PuIn3 (P4/mmm) was studied in PBEsol (remark: not the ground state), where its near-Fermi-level density of states (DOS, window half-width ≈ 0.4 eV) equals 2.017 states/eV per atom and its maximum atom-resolved spin moment equals 5.129 Bohr magnetons. Within MS-B86bl, Sc4Bi3Se (Cmmm) (ordered, space group Cmmm) is found to have a near-Fermi-level density of states (DOS, window half-width ≈ 0.4 eV) of 0.383 states/eV per atom. holmium polonide (I4/mmm) ((001) plane strained biaxially by +1%) was studied in HSE06 (remark: doubtful: the cells may be in different spin or electronic states, so their differences needn't come from the stated change), where its near-Fermi-level density of states (DOS, window half-width ≈ 0.4 eV) equals 1.077 states/eV per atom and its maximum atom-resolved spin moment equals 3.089 Bohr magnetons. Within OFR2, ordered HgSn2Se2.5Te0.5 (P3m1) is found to have a near-Fermi-level density of states (DOS, window half-width ≈ 0.4 eV) of 0.362 states/eV per atom. When FeF2 (P42/mnm) is measured, the ordered moment is 4 μB (for Fe, 23 K). Within LDA, iron(II) fluoride (I4/mmm) is found to have a near-Fermi-level density of states (DOS, window half-width ≈ 0.4 eV) of 0.925 states/eV per atom and a maximum atom-resolved spin moment of 3.512 Bohr magnetons. MoVPt2S8 (P2) was studied in r2SCAN+rVV10, where its near-Fermi-level density of states (DOS, window half-width ≈ 0.4 eV) equals 0.260 states/eV per atom, its spin polarization near the Fermi level equals -42.13 % and its maximum atom-resolved spin moment equals 1.332 Bohr magnetons. σ-Ta2Al (P42/mnm) (+2.4% biaxial strain in the (110) plane) was studied in PBEsol, where its near-Fermi-level density of states (DOS, window half-width ≈ 0.4 eV) equals 0.647 states/eV per atom, its elastic strain energy equals 19.95 meV per atom and its mean in-plane stress σ∥ (positive = tensile) equals 7.681 GPa. Rh6PdCu (C2/m) ((001) plane strained biaxially by -0.75%) was studied in PBEsol, where its near-Fermi-level density of states (DOS, window half-width ≈ 0.4 eV) equals 1.318 states/eV per atom, its elastic strain energy equals 2.059 meV per atom and its mean in-plane stress σ∥ (positive = tensile) equals -3.410 GPa. Within r²SCAN, La6Co2Pd (P-31c) is found to have a near-Fermi-level density of states (DOS, window half-width ≈ 0.4 eV) of 1.014 states/eV per atom and an energy relative to the P-31m ordering with 67% unlike pairs of -1.066 meV per atom. In experiments on Na2Fe2OSe2 (I4/mmm), the ordered moment is 3 μB (powder, for Fe, 57Fe Mössbauer hyperfine field extrapolated to 0 K). Na2Fe2OSe2 (I4/mmm) (parallel spins) was studied in GAM, where its near-Fermi-level density of states (DOS, window half-width ≈ 0.4 eV) equals 0.398 states/eV per atom, its spin polarization near the Fermi level equals -95.31 % and its maximum atom-resolved spin moment equals 3.444 Bohr magnetons. Fe12GaGe3 (Imm2) (spin-paired calculation) was studied in r²SCAN, where its near-Fermi-level density of states (DOS, window half-width ≈ 0.4 eV) equals 1.913 states/eV per atom. ordered Mg4Ag3Al0.5Ga0.5 (I4/mmm) was studied in HISS, where its near-Fermi-level density of states (DOS, window half-width ≈ 0.4 eV) equals 0.251 states/eV per atom. Co3Al2Si (P4/mmm) (ferromagnetically ordered) was studied in PBEsol, where its near-Fermi-level density of states (DOS, window half-width ≈ 0.4 eV) equals 0.524 states/eV per atom, its spin polarization near the Fermi level equals 11.17 % and its maximum atom-resolved spin moment equals 0.482 Bohr magnetons. Within SG4, La2InTe (Imma) is found to have a near-Fermi-level density of states (DOS, window half-width ≈ 0.4 eV) of 0.761 states/eV per atom. ordered Sc3Sn0.5Ge0.5Se2 (C2/m) was studied in PBEsol, where its near-Fermi-level density of states (DOS, window half-width ≈ 0.4 eV) equals 0.491 states/eV per atom. Within rVV10, TaSe5 (Cmcm) ((100) plane strained biaxially by +1%) is found to have a near-Fermi-level density of states (DOS, window half-width ≈ 0.4 eV) of 0.399 states/eV per atom, an elastic strain energy of 0.931 meV per atom and a mean in-plane stress σ∥ (positive = tensile) of 0.578 GPa. ordered Ga2Si0.75Ge0.25O (C2) ((100) biaxial strain, ε∥ = +3%, ε⊥ = 0) was studied in r²SCAN, where its near-Fermi-level density of states (DOS, window half-width ≈ 0.4 eV) equals 0.099 states/eV per atom, its elastic strain energy equals 19.61 meV per atom and its mean in-plane stress σ∥ (positive = tensile) equals 5.957 GPa. Ti3ReSe8 (P-3m1) was studied in BEEF-vdW, where its near-Fermi-level density of states (DOS, window half-width ≈ 0.4 eV) equals 0.545 states/eV per atom, its spin polarization near the Fermi level equals 19.26 % and its maximum atom-resolved spin moment equals 0.689 Bohr magnetons. WNb3Se8 (P-6m2) was studied in HSE06+D3(BJ), where its near-Fermi-level density of states (DOS, window half-width ≈ 0.4 eV) equals 0.444 states/eV per atom. Within vdW-DF2, Pd10Au2SeS (I4/mmm) is found to have a near-Fermi-level density of states (DOS, window half-width ≈ 0.4 eV) of 0.639 states/eV per atom. TaNb2Si6 (P1) was studied in r2SCAN+rVV10, where its near-Fermi-level density of states (DOS, window half-width ≈ 0.4 eV) equals 0.296 states/eV per atom and its energy relative to the C222 ordering equals 0.076 meV per atom. Within vdW-DF3-opt2, Y3Pd4As4 (Immm) is found to have a near-Fermi-level density of states (DOS, window half-width ≈ 0.4 eV) of 0.395 states/eV per atom. CaTi2O4 (Cmcm) was studied in PBEsol, where its near-Fermi-level density of states (DOS, window half-width ≈ 0.4 eV) equals 0.421 states/eV per atom. Within r²SCAN, Li3InSc8Ni4 (I4/mmm) is found to have a near-Fermi-level density of states (DOS, window half-width ≈ 0.4 eV) of 0.715 states/eV per atom.